trigonal PtHgIn [P3m1, trigonal] by CHGNet 0.3.0 (machine-learned potential) -> average volume per atom 22.7 Å³ per atom
CrMoN2 [P-3m1], -2% biaxial strain in the (10-10) plane by SevenNet-l3i5 (machine-learned potential) -> average volume per atom 9.3 Å³ per atom
fcc Al, at 8 GPa by AM05 -> average volume per atom 14.9 Å³ per atom; vs measured: Al (Fm-3m) at ambient pressure: volume 16.60 Å³/atom (diffraction)
cubic Pb2HfTiO6 [Fm-3m, cubic] by DFT (r2SCAN) -> average volume per atom 13.1 Å³ per atom
orthorhombic Ti3MoSi8 [C222, orthorhombic] by DFT (LDA) -> average volume per atom 13.4 Å³ per atom
trigonal ZrAlMo4N6 [P-3m1, trigonal] by DFT (PBE) -> average volume per atom 10.2 Å³ per atom
orthorhombic Zn5S3SeTe [Imm2, orthorhombic] by DFT (PBEsol) -> average volume per atom 21.5 Å³ per atom
orthorhombic CoNi4Si10 [Immm, orthorhombic], +1% (010) biaxial strain by DFT (PBEsol) -> average volume per atom 12.9 Å³ per atom
In5AlN6 [P3m1] by GFN1-xTB (tight binding) -> average volume per atom 16.6 Å³ per atom
monoclinic Hf4SSe7 [Cm, monoclinic], +1.2% (100) biaxial strain by MACE-MPA-0+D3(BJ) (machine-learned potential) -> average volume per atom 24.0 Å³ per atom
monoclinic MgSnZn2O4 [Pm, monoclinic] by DFT (PBEsol) -> average volume per atom 13.4 Å³ per atom
rhombohedral Fe3PbSn [R-3m, rhombohedral] by SevenNet-l3i5 (machine-learned potential) -> average volume per atom 17.0 Å³ per atom
antifluorite Li2Te by DFT (r2SCAN) -> average volume per atom 22.9 Å³ per atom; vs measured: volume 22.93 Å³/atom (diffraction)
Ca3MnAl9Si5 [P-62m] by DFT (PBE) -> average volume per atom 18.2 Å³ per atom
B1 CdSe by DFT (LDA) -> average volume per atom 21.7 Å³ per atom; vs measured: CdSe (P63mc): volume 28.05 Å³/atom (diffraction)
SnWO5 [Pm] by DFT (PBEsol) -> average volume per atom 13.6 Å³ per atom
WS3 [P6/mmm], at 6 GPa by PET-OMAD-S (machine-learned potential) -> average volume per atom 25.2 Å³ per atom
Sn2Al [I4/mmm] by SevenNet-l3i5 (machine-learned potential) -> average volume per atom 24.3 Å³ per atom
orthorhombic LiBiZr2Se6 [Pmm2, orthorhombic], at 2 GPa by DFT (PBEsol) -> average volume per atom 27.2 Å³ per atom
cubic SrYZnTaO6 [F-43m, cubic] by PBEsol+U -> average volume per atom 12.4 Å³ per atom
Ni2SeS [P-6m2], +2% uniaxial strain along [1-100] by DFT (PBE) -> average volume per atom 14.5 Å³ per atom
tetragonal HfZrSe4 [P-4m2, tetragonal] by DFT (PBEsol) -> average volume per atom 23.1 Å³ per atom
monoclinic Zn2SnGeO6 [C2/m, monoclinic], uniaxially strained by -1% along [001] by PET-MAD-S 1.6 (machine-learned potential) -> average volume per atom 11.2 Å³ per atom
tetragonal CdMgSeTe [P4/mmm, tetragonal] by DFT (PBEsol) -> average volume per atom 24.0 Å³ per atom